Benchmark for C4Cl6Ge2O4Ru (P21/c)

Volume. Calculations give 21.42 Å³/atom with optB88-vdW, 23 Å³/atom with HSE06+D3, 21.22 Å³/atom with r²SCAN+rVV10, 22.1 Å³/atom with PET-OMat-S+D3(BJ) (machine-learned potential), 21.43 Å³/atom with rVV10 and 21.69 Å³/atom with r²SCAN+D3(BJ). Experiment gives 22.58 Å³/atom (diffraction).